DD-RSH-CAM with spin-orbit coupling run on NaGaP (sodium gallium phosphide) (No. 12) finished: calculated electronic band gap = 1.26 eV
QSGW with the vertex run on Ag2Se (silver selenide) (No. 62) finished: vertex-corrected QSGW band gap = 0.20 eV, lowest direct QP bandgap (QSGW incl. vertex correction) = 0.34 eV [experimental value: Ag2Se (P212121): band gap = 0.2 eV (polycrystal); Ag2Se (β): band gap = 0.07 eV]
r2SCAN+U+rVV10 run on K3V3O8 (potassium vanadium oxide) (No. 164) finished: volume per atom = 14.2 Å^3/atom
r2SCAN run on SrCaMnO4 (I4mm) finished: max. atomic moment = 2.40 Bohr magnetons, magnetisation μ_0M = 0.00 T, magnetic energy difference ΔE = E_other − E_FM (lowest-energy other order) = -75 meV per magnetic atom
r2SCAN run on LiMgCuAl intermetallic (No. 216), (111) face finished: surface formation energy = 1.01 J/m²
r2SCAN run on Pd5B2 (C2/c), (100) surface finished: ΔE_ads of undissociated H2S at the r²SCAN level = -0.81 eV
r2SCAN run on MnNi3Ge2 (manganese nickel germanide) (No. 11) finished: shear modulus of elasticity = 37 GPa, Young's modulus E = 103 GPa
r2SCAN run on Rh5Si3 (rhodium silicide) (No. 55) finished: average vacancy-set energy = 1.06 eV
r2SCAN+rVV10 run on NaSmSe2 (sodium samarium selenide) (No. 166) finished: volume per atom = 26.1 Å^3/atom
HSE06 run on MgGeF6 (No. 148) finished: calculated smallest valence-to-conduction band separation at the same k-point = 8.73 eV
r2SCAN+rVV10, against HSE06's band edges run on K6CdO4 (potassium cadmium oxide) (No. 186), nitrogen replacing oxygen finished: min(E_T − E_V, E_C − E_T) for the deepest defect level = 0.87 eV, donor level below the CBM = 2.24 eV, dopant acceptor ionization energy E_A − E_V = 2.57 eV
GW (G₀W₀@r2SCAN) run on Li5AlSi2O8 (No. 5) finished: calculated electronic band gap = 8.36 eV
r2SCAN run on SrEr2O4 (strontium erbium oxide) (No. 62) finished: volume per atom = 14.2 Å^3/atom
r2SCAN run on Na3Sr3GaAs4 (sodium strontium gallium arsenide) (No. 186) finished: calculated electronic band gap = 0.82 eV
evGW0 run on HgCd2Te3 (mercury cadmium telluride) (No. 9) finished: calculated electronic band gap = 1.10 eV
a search for hops corrected in HSE06 (with a learned potential, which alone relaxed some or all structures) run on olivine-type NaHoGeO4, ion: H, by: interstitial, directions: 1 finished: HSE06 diffusion barrier for interstitial hydrogen along the most favourable path = 0.37 eV